Computed values

formula	space group	system	method	remark	result	measured
CdLaSn	P6₃/mmc	-	SevenNet-0 (machine-learned potential)	-	volume 29 Å3/atom	-
Sr₂AuBi	Fm3̄m	-	PET-OMAD-S (machine-learned potential)	-	volume 30 Å3/atom	-
ScHOSe	P2₁/m	-	PBEsol	-	mh* (harmonic average over directions) 0.615 m0; G_Hill 29.12 GPa; polycrystalline Young's modulus (Hill) 77.63 GPa; polycrystalline Poisson's ratio ν (Hill average) 0.333; aggregate compressional wave velocity VP 5.263 km/s	-
BaMgAsCl	P4/nmm	-	vdW-DF-cx	-	volume 27 Å3/atom	-
Pt₃Mg	Pm3̄m	-	PBEsol	-	frequency of the lowest Γ-point optical mode (negative values denote imaginary frequencies) 121.7 cm⁻¹; λ 0.453; average distance an electron travels between collisions at 300 K 7.190 nm	-
HfZrBi	I4/mmm	-	PBEsol	-	frequency of the lowest Γ-point optical mode (negative values denote imaginary frequencies) 49.99 cm⁻¹	-
digallium pentatelluride	I4/m	+2.4% biaxial strain in the (001) plane, other dimensions held	HSE06	-	calculated smallest direct gap 1.849 eV	Ga2Te5 (I4/m): smallest direct gap = 1.36 eV (film, optical absorption corrected for scattering)
LiRhO₂	R3m	-	PBEsol+DMFT	-	maximum PM-phase persistent d-shell moment 0.000 Bohr magnetons; largest instantaneous d-electron local moment 0.987 Bohr magnetons	-
TiCu₂Ga	Fm3̄m	-	PBEsol	-	λ 0.324; average distance an electron travels between collisions at 300 K 6.069 nm	-
BaTeSe₂	P4mm	+1% biaxial strain in the (001) plane	WC	-	volume 31 Å3/atom	-
LaHBrI	R3m	-	rVV10	-	frequency of the lowest Γ-point optical mode (negative values denote imaginary frequencies) 78.56 cm⁻¹	-
zinc(II) oxide	P6₃mc	-1% biaxial strain in the (11-20) plane	Tersoff (force field)	-	volume 12 Å3/atom	-
alpha-cristobalite gallium orthophosphate	-	-	PET-OMAD-S (machine-learned potential)	-	bulk modulus K 17 GPa	-
RbPCl₆	C2/m	-	r2SCAN	-	electron effective mass 0.97 m0	-
CaSnS2	P4/mmm	-	PBEsol	-	volume 23 Å3/atom	-
RbMgBiBr₆	P312	-	PBEsol	doubtful	electron effective mass 0.90 m0	-